Simulation summary

compound  space group  case  method  remark  result  expt.
Ir2AgAuSn8  I4/mmm  +4.5% shear strain between [001] and [100]  GGA-PBEsol  -  calculated band-gap energy 0.00 eV  -
tetragonal F₄O₂Rb₂S  I4/mmm  -  r²SCAN  -  lowest optical phonon frequency at Γ (imaginary shown as negative) 85.74 1/cm; ε_∞ (isotropic average) 2.102; polarization-averaged long-wavelength refractive index 1.450; birefringence Δn (n_e − n_o) 0.001  -
B19 TiPt  Pmma  -  HSE12s+SOC  without LO-TO splitting  highest-frequency Γ mode without LO–TO splitting 268 1/cm  -
Ba2VO4  I4/mmm  +3% biaxial strain in the (100) plane  HSE03  -  calculated band-gap energy 1.96 eV  -
CdCN2  R-3m  -  PET-OMat-S (machine-learned potential)  -  atomic volume 13.7 Å³/atom  volume = 13.10 Å³/atom (diffraction)
monoclinic VZr₅  C2/m  -  HSE  without LO-TO splitting  highest-frequency Γ mode without LO–TO splitting 222 1/cm  -
tetragonal MgZnZr  P4/nmm  -  SOGGA11  -  near-Fermi-level density of states (DOS, window half-width ≈ 0.2 eV) 0.637 states/eV per atom  -
monoclinic molybdenum diarsenide (MoAs₂)  C2/m  at 5 GPa  r²SCAN  -  bulk modulus K 174 GPa  -
cubic BaCaO₆ScTa  F4̄3m  -  r2SCAN+D3(BJ)-ATM  -  CBM effective mass 0.58 m₀  -
Mg3HgS4  P-43m  -0.75% uniaxial strain along [001]  DFT-LDA  -  strain energy per atom 0.128 meV atom⁻¹; axial stress under uniaxial loading (tensile positive) -0.199 GPa  -
tetragonal CuMo₂NiTi₈  I4/mmm  -  HSE  -  near-Fermi-level density of states (DOS, window half-width ≈ 0.4 eV) 1.041 states/eV per atom  -
rhombohedral BeMg₃S₄  R3̄m  -  GGA-PBEsol  -  elastic modulus C33 174.6 GPa; elastic modulus C44 54.01 GPa; ν_VRH 0.288; longitudinal sound speed in the polycrystalline material 7.210 km/s; transverse wave speed c_T in a polycrystalline solid 3.935 km/s; Θ_D (elastic) 518.3 K  -